First-principles data

mBEEF run on YPd2Sn (Fm-3m), (110) surface, 9.5 Å film (remark: doubtful: it includes the strain energy of another functional's geometry) finished: surface energy = 1.0 J/m²
r2SCAN+SOC run on Mg2InBi (P4/mmm) finished: density of states within about 0.4 eV of the Fermi level = 0.357 states/eV per atom
hybrid DFT (HSE06) run on BaPdO3 (100) surface (C2/m), 14.6 Å thick layer finished: electron affinity = 1.7 eV
DFT (r2SCAN) run on ordered Ni2Ge0.75Si0.25 (Imm2), neutral Ni monovacancy (site 2 of 5), relative to the pure elements, supercell of 36 atoms finished: formation energy = 0.3 eV
hybrid DFT (HSE06) run on CdZn2Se3 (010) surface (Cc), 18.4 Å thick layer finished: surface energy = 0.3 J/m²
DFT (r2SCAN) run on Mo5Se8Te2, neutral Te vacancy (site 2 of 2) in a sheet, 30-atom cell finished: calculated widest gap near the Fermi level = 0.807 eV, calculated gap between filled and empty levels = 0.807 eV
HISS run on artroeite (H2PbAlO2F3), substitutional N impurity at the O site (3-fold site), 1 in every 8 substituted (remark: doubtful: the result may have an error that comes from the set-up or the analysis) finished: largest spin moment on one atom = 0.280 μB
LAK run on Pt4AgTe8 (I-4m2), substitutional Se impurity at the Te site (4-fold site), 1 in every 16 substituted (remark: doubtful: it includes the strain energy of another functional's geometry) finished: substitution energy = 0.0 eV
revTPSS run on KAuTe2 (P4/mbm) (remark: doubtful) finished: hole mass (harmonic mean over directions) = 1.244 m_e
optB86b-vdW run on Hf2Se (0001) surface (P63/mmc), 12.2 Å thick layer finished: density of states within about 0.2 eV of the Fermi level = 1.297 states/eV per atom
MS0 run on ordered Mg1.5Zn0.5Au (P4/mmm), substitutional Hg impurity at the Au site, 1 in every 16 substituted finished: density of states within about 0.4 eV of the Fermi level = 0.289 states/eV per atom
hybrid DFT (HSE06) run on Nb6O (C2/m), substitutional N impurity at the O site, 1 in every 4 substituted finished: density of states within about 0.4 eV of the Fermi level = 0.528 states/eV per atom
DFT-PBEsol run on Sr3CaZr4O12 (P-42m) finished: volume = 13 Å³ per atom
optB88-vdW+U run on Be6Mn8Si6O24SeS (P23) (remark: not the ground state) finished: largest spin moment on one atom = 4.645 μB
HSE12 run on Sc2TiRu3Si3 (010) surface (Amm2), 5.8 Å thick layer finished: density of states within about 0.2 eV of the Fermi level = 0.502 states/eV per atom
DFT-PBEsol run on TiTaCo2 (110) surface (P4/mmm), 6.0 Å thick layer finished: work function = 4.4 eV
DFT-PBEsol run on wurtzite ZnO (P63mc), Te substituting for O, 1 in 24 finished: substitution energy = 4.2 eV
DFT-PBEsol run on Ti4NO (I41md) finished: density of states within about 0.4 eV of the Fermi level = 0.547 states/eV per atom
rVV10 run on TaWMo2Se8 (Cm), neutral Se monovacancy (site 8 of 8), 24-atom host supercell finished: density of states within about 0.4 eV of the Fermi level = 0.232 states/eV per atom
DFT (r2SCAN) run on LaYO2 (R-3m), substitutional Ti impurity at the Y site, 1 in every 7 substituted (remark: doubtful: the moment doesn't fit the electron count, so bands are partly filled on this k-mesh) finished: net spin moment of the cell = 1.223 μB, largest spin moment on one atom = 0.772 μB
hybrid DFT (HSE06) run on Mg3MoO6 (R3), substitutional Au impurity at the Mg site (site 2 of 3), doped with 16.7% gold finished: calculated gap between filled and empty levels = 1.386 eV, net spin moment of the cell = 1 μB, largest spin moment on one atom = 0.473 μB
DFT (r2SCAN) run on Nb4Mo (I4/m), (110) surface, 15.4 Å film finished: work function = 3.7 eV
DFT (r2SCAN) run on B4P2AsSb (Cm), substitutional Ge impurity at the As site, 1 in every 4 substituted finished: substitution energy = 1.0 eV
hybrid DFT (HSE06) run on 1T-HfSe2 finished: calculated widest gap near the Fermi level = 1.167 eV, calculated gap between filled and empty levels = 1.167 eV [measured: band gap 1.1 eV]